Q: What does optB88-vdW give for CoPS (space group Pmn2₁) (-1% uniaxial strain along [100])?
A: The average volume per atom is 13.7 Å³/atom.

Task: estimate the HSE06 hybrid DFT result for LiK₂AlCl₆ (space group Fm-3m).
Answer: theoretical minimum vertical band gap 5.553 eV

Q: What does PET-OMAD-S (machine-learned potential) give for B1 InSe (+2.25% biaxial strain in the (001) plane)?
A: The average volume per atom is 25.2 Å³/atom.

Q: What does DFT (PBEsol) give for magnesite (MgCO₃) (+0.75% biaxial strain in the (0001) plane) (remark: without LO-TO splitting)?
A: The top zone-centre optical mode is 1441 cm-1.
Measurements on unstrained MgCO3 (R-3c) find a highest zone-centre phonon of 1446 cm⁻¹ (single crystal, Raman).

Task: estimate the HSE06 hybrid DFT result for Ti₄PdHg (space group P4/mmm) (on the lattice of Zr4PdHg).
Answer: lowest q = 0 optical phonon frequency ν_opt (minus sign if imaginary) 35.36 cm-1

Task: estimate the r2SCAN+D4 result for In₂Al₃N₅ (space group R3m).
Answer: average volume per atom 12.3 Å³/atom

Q: What does HSE06 hybrid DFT give for Fr₂AsP₂ (space group Fmmm)?
A: The formation energy per atom is -0.44 eV atom⁻¹.

Task: estimate the PET-OMAD-S (machine-learned potential) result for MgCdSe₂ (space group I4₁/amd).
Answer: highest Gamma-point phonon wavenumber of the calculated cell 217.0 cm-1